First-principles data

## magnesium germanium nitride (space group P3m1), -1.5% [0001] uniaxial strain
GGA-PBEsol results
atomic volume: 11.9 A^3/atom

## Al4S3Se (space group Pm)
r²SCAN results
remark: without LO-TO splitting
ω_max(Γ): 492 cm⁻¹

## Mn3NiN (space group P-4m2), -1.2% biaxial strain in the (001) plane
GGA-PBEsol results
a: 3.705 Å
length of lattice vector c: 3.745 Å
ρ_calc: 7.672 g/cm^3
mean nearest-neighbour (NN) spacing: 1.997 Å
distance from manganese to the closest atom in its first coordination shell: 1.857 Å
largest Mn–ligand distance in the first coordination shell: 1.873 Å

## ZrPt3Se8 (space group P2/m), +1.6% biaxial strain in the (001) plane
r²SCAN results
calculated VBM–CBM gap: 0.00 eV

## AlGaInN3 (space group Imm2), in the ScInAlN3 lattice
LDA results
remark: doubtful
directionally averaged hole effective mass (harmonic mean): 0.542 m0

## AsGa4In2P5 (space group Cm)
PET-OMAD-S+D3(BJ) (machine-learned potential) results
remark: without LO-TO splitting
ω_max(Γ): 383 cm⁻¹

## BiSeBr (space group Pnma), on the lattice of BiSBr
rVV10 results
calculated VBM–CBM gap: 1.24 eV
measured: unstrained BiSeBr (Pnma): optical gap = 1.54 eV (light polarised E perpendicular to c)

## Li2HOCl (space group Pnma)
GGA-PBE results
formation energy: -1.69 eV per atom

## MoS2Se2W (space group P-6m2)
PBE+D3(BJ) results
a: 3.214 Å
length of lattice vector c: 12.41 Å
ρ_calc: 7.505 g/cm^3
mean nearest-neighbour (NN) spacing: 2.469 Å
distance from tungsten to the closest atom in its first coordination shell: 2.525 Å
largest W–ligand distance in the first coordination shell: 2.525 Å

## NaBiHf2O6 (space group R3), at 4 GPa
GLLB-SC results
electron effective mass m*: 0.59 m0

## BiGeSb3Te7 (space group P3m1)
r2SCAN+rVV10 results
directionally averaged hole effective mass (harmonic mean): 0.058 m0

## zircon-type ScPO4 (space group I41/amd), -0.5% biaxial strain in the (001) plane
GGA-PBEsol results
frequency of the lowest Γ-point optical mode (negative values denote imaginary frequencies): 116.8 cm⁻¹
mean clamped-ion dielectric constant: 3.851
static refractive index n(0) averaged over directions: 1.962
optical birefringence (extraordinary minus ordinary): 0.133

## carbon (space group R-3), at 2.5 GPa
GFN1-xTB (tight binding) results
atomic volume: 5.4 A^3/atom
measured: C (Fd-3m) at ambient pressure: volume = 5.67 Å³/atom (323 K, diffraction)

## HfMo2N4W (space group P2/m), biaxial ε_∥ = +1.5%, (100) plane
r²SCAN results
density of electronic states g(E) within roughly 0.2 eV on either side of the Fermi level: 0.434 states/eV per atom
E_strain: 10.46 meV atom⁻¹
average in-plane stress (σ_xx + σ_yy)/2 (tensile > 0): 10.71 GPa

## MnNb (space group Cmmm)
GGA-PBEsol results
a: 3.112 Å
unit-cell edge length b: 4.461 Å
length of lattice vector c: 4.043 Å
ρ_calc: 8.749 g/cm^3
mean nearest-neighbour (NN) spacing: 2.551 Å

## moncheite (platinum ditelluride), biaxial ε_∥ = +2%, (10-10) plane
PBE+D3(BJ) results
density of electronic states g(E) within roughly 0.2 eV on either side of the Fermi level: 0.435 states/eV per atom
E_strain: 7.031 meV atom⁻¹
average in-plane stress (σ_xx + σ_yy)/2 (tensile > 0): 2.292 GPa

## MnNi3 (space group P4/mmm), +1.6% uniaxial strain along [001]
PET-OMat-S (machine-learned potential) results
E_strain: 1.405 meV atom⁻¹
longitudinal stress in uniaxial tension (+) or compression (−): 2.647 GPa

## PbSi2 (space group I-4m2)
GGA-PBE results
ρ_calc: 5.439 g/cm^3
mean nearest-neighbour (NN) spacing: 2.557 Å
a: 4.207 Å
length of lattice vector c: 18.17 Å
⟨d_NN⟩ (Pb site, 4-fold coordination): 2.668 Å

## Br3CoLa3 (space group Pm-3m)
GGA-PBEsol results
calculated VBM–CBM gap: 0.00 eV

## SnSiO4 (space group P63)
GGA-PBE results
a: 5.385 Å
length of lattice vector c: 9.457 Å
ρ_calc: 2.948 g/cm^3
mean nearest-neighbour (NN) spacing: 1.688 Å
distance from oxygen to the closest atom in its first coordination shell: 1.626 Å
largest O–ligand distance in the first coordination shell: 1.650 Å

## Al2InN5Sc2 (space group C2/m)
PET-OMat-S (machine-learned potential) results
Voigt–Reuss–Hill shear modulus: 130.4 GPa
Young's modulus (Voigt–Reuss–Hill average): 319.8 GPa

## Mo3S3Te5W (space group Pm), biaxial ε_∥ = -0.8%, (001) plane
HSE06@PBE results
calculated direct gap E_g,dir: 1.472 eV

## Hf3N8W5 (space group Pmm2), in the Hf3Nb5N8 lattice
WC results
density of electronic states g(E) within roughly 0.4 eV on either side of the Fermi level: 0.289 states/eV per atom

## Al8As2P3Sb3 (space group P3m1)
PET-MAD-S 1.6 (machine-learned potential) results
elastic constant C44: 30.64 GPa
isotropic Poisson ratio (VRH): 0.268
Vickers hardness (empirical model): 5.400 GPa
isotropic aggregate V_P: 5.662 km s⁻¹
transverse elastic wave velocity in the polycrystal: 3.189 km s⁻¹
Θ_D (elastic): 364.6 K